Computed values

crystal & symmetry & system & functional & remark & result & experimental value \\
\hline
FrAgCu2S2 & C2/c & P-1 order & DFT (PBEsol) & - & hole effective mass m_h* harmonically averaged over directions 0.640 m_e; largest normal-mode wavenumber at the simulation cell's Brillouin-zone center 427.6 cm-1; relative energy taking the C2/m atomic ordering with 67% unlike-species pairs as zero 1.681 meV per atom & - \\
Mo4S6TeSe & Pm & - & GFN1-xTB (tight binding) & doubtful: it relaxed to a cell whose proportions differ from the given one's by over 8%; without LO-TO splitting & maximum zone-center phonon frequency (no LO-TO splitting) 393 cm-1 & - \\
rutile SnO2 & - & - & rigid-ion Morse (force field) & - & average volume per atom 12 Å³/atom & volume = 11.92 Å³/atom (diffraction) \\
C2H6O6 & P2_1/c & - & vdW-DF-C09 & - & electron effective mass m* 3.66 m_e & - \\
CrB-type TaB & - & - & r2SCAN meta-GGA & - & electronic density of states near the Fermi level (within about 0.2 eV) 0.197 states/eV per atom; average v_F 6.922 10⁵ m/s & - \\
cubic perovskite CdCsF3 & - & - & r²SCAN+rVV10 & - & average volume per atom 18 Å³/atom & - \\
GaLiRh4Ge2 & P4/mmm & - & DFT (PBEsol) & - & electronic density of states near the Fermi level (within about 0.2 eV) 0.430 states/eV per atom & - \\
TiAu4 & Pnma & - & MACE-MPA-0 (machine-learned potential) & - & average volume per atom 17 Å³/atom & - \\
Fe2InGa3Se8 & C2 & spins ferromagnetic & rev-vdW-DF2 & - & magnetic moment 0.6 μB per atom & - \\
cubic RuCaO3 & - & - & HSE12s & - & electronic density of states near the Fermi level (within about 0.2 eV) 0.156 states/eV per atom; spin polarization near E_F -100 %; maximum local spin moment 1.282 μB & - \\
BaAlGeH & P3m1 & - & DFT (PBEsol) & without LO-TO splitting & maximum zone-center phonon frequency (no LO-TO splitting) 1244 cm-1 & highest zone-centre phonon = 1250 cm⁻¹ (powder, infrared and inelastic neutron scattering) \\
3R-NbS2 & R3m & under an applied pressure of 1 GPa & r²SCAN+D3(BJ) & - & electronic density of states near the Fermi level (within about 0.2 eV) 0.915 states/eV per atom; average v_F 2.254 10⁵ m/s & - \\
GaV2C & R-3m & - & PBEsol+DMFT & - & largest paramagnetic-state d-shell local moment at long times 0.157 μB; max. instantaneous d moment 1.801 μB; mass enhancement factor 1.226 & - \\
Pd4Pt2La2B & I4/mmm & +1% isotropic strain within the (001) plane & r2SCAN meta-GGA & - & electronic density of states near the Fermi level (within about 0.2 eV) 0.451 states/eV per atom; strain energy 2.133 meV per atom; mean in-plane normal stress in the tension-positive convention 1.567 GPa & - \\
SiO2 & P2_1/c & -2% isotropic strain within the (001) plane & r2SCAN meta-GGA & doubtful & mean in-plane normal stress in the tension-positive convention -0.917 GPa & - \\
In4GeTe3 & I4/mmm & - & MACE-MPA-0 (machine-learned potential) & - & isotropic shear modulus μ (Hill approximation) 16.95 GPa; VRH Young's modulus 44.45 GPa; elastic modulus C11 78.56 GPa; elastic modulus C12 19.62 GPa; elastic modulus C13 22.39 GPa; elastic modulus C33 67.61 GPa & - \\
SnIr & R-3m & - & optB88-vdW & doubtful: it includes the strain energy of another functional's geometry & formation energy per atom 0.1 eV atom⁻¹ & - \\
GaNiTi4N2 & P-6m2 & -1% axial strain in the [1-100] direction & r2SCAN meta-GGA & - & calculated energy gap 0.0 eV & - \\
Ni5Pd & P-62m & - & r2SCAN meta-GGA & - & formation energy per atom 0.1 eV atom⁻¹ & - \\
GaMn2Ti & Fm-3m & - & r2SCAN meta-GGA & doubtful & average volume per atom 14 Å³/atom & - \\
InIr4Ca2Ge3 & P-4m2 & -3.6% axial strain in the [001] direction & DFT (PBEsol) & - & electronic density of states near the Fermi level (within about 0.2 eV) 0.440 states/eV per atom; strain energy 7.227 meV per atom; applied uniaxial stress (σ > 0 for tension) -3.696 GPa & - \\
PbTi4SiN2 & P-6m2 & - & BEEF-vdW & - & average volume per atom 14 Å³/atom & - \\
MnCo2Ge & Fm-3m & -0.8% biaxial strain in the (001) plane & DFT (PBEsol) & - & optical reflectivity at a wavelength of 589 nm 58.68 %; 589 nm refractive index 4.699; Im(ñ) at 589 nm 3.607; 193 nm refractive index 1.900; Im(ñ) at 193 nm 1.755 & - \\
Cu2Ru & P-3m1 & - & LAK & - & formation energy per atom 0.2 eV atom⁻¹ & - \\